Computed values

AM05 gives monoclinic WPbNa$_6$O$_8$ [P2, no. 3] (remark: doubtful) a hole conductivity effective mass (directional harmonic mean) of 2.440 m_0.
rev-vdW-DF2 predicts that TiMo3Se3Te5 [P3m1] (-3% biaxial strain in the (0001) plane) has an a of 3.383 angstrom, a unit cell dimension c of 27.62 angstrom, a density ρ of 7.345 g/cm³, an average nearest-neighbour interatomic distance of 2.630 angstrom, a shortest Mo–neighbor distance in the first coordination shell of 2.546 angstrom and a distance from molybdenum to the furthest atom in its first coordination sphere of 2.718 angstrom.
AM05 predicts that monoclinic GeSiO$_4$ [C2, no. 5] (biaxially strained by +2% in the (010) plane) has a theoretical E$_g$^dir of 3.735 eV.
When Al (Fm-3m) is measured, the volume is 16.60 Å³/atom (diffraction). LDA predicts that face-centered cubic aluminum has an atomic volume of 16 Å3/atom.
GFN1-xTB (tight binding) predicts that trigonal MoNbS$_3$Se [P3m1, no. 156] (+1% [1$\bar{1}$00] uniaxial strain) has an atomic volume of 17 Å3/atom.
PET-OMAD-S (machine-learned potential) gives HfMoN [P3m1] a polycrystalline shear modulus in the Voigt-Reuss-Hill approximation of 92.05 GPa, a Hill-averaged Young's modulus of 243.6 GPa, a C$_{11}$ of 393.2 GPa, a C$_{12}$ of 125.5 GPa, a C$_{13}$ of 157.5 GPa and a C$_{33}$ of 398.0 GPa.
As measured, ZnTe (F-43m) has a static permittivity of 10.1. PBE predicts that cubic zinc telluride (remark: doubtful) has a static dielectric constant κ of 12.
LDA gives orthorhombic Pt$_2$Ir [Immm, no. 71] (biaxially strained by +3% in the (001) plane) (remark: doubtful: the average over energy may be far from the value at the Fermi level itself, and can even change the other way) a DOS within ~0.2 eV of E$_F$ of 1.767 states/eV per atom.
rev-vdW-DF2 predicts that monoclinic V$_3$WSi$_2$Ge$_2$ [Pm, no. 6] (shear strain of +1.5% between the [010] and [100] directions) has a theoretical E$_{gap}$ of 0.0 eV.
TASK predicts that cubic titanium orthosilicate [F$\bar{4}$3m, no. 216] (at the lattice parameters of GeSiO$_4$) has an effective mass of electrons of 3.34 m_0.
r2SCAN predicts that NaWOH3 [P-1] (remark: doubtful: it includes the strain energy of another functional's geometry) has a formation enthalpy of -0.5 eV/atom.
PBEsol predicts that cubic BaSnO3 [Pm-3m] (+1% uniaxial strain along [111], other dimensions held) has an average nearest-neighbour interatomic distance of 2.240 angstrom, a shortest Ba–neighbor distance in the first coordination shell of 2.919 angstrom and a distance from barium to the furthest atom in its first coordination sphere of 2.938 angstrom.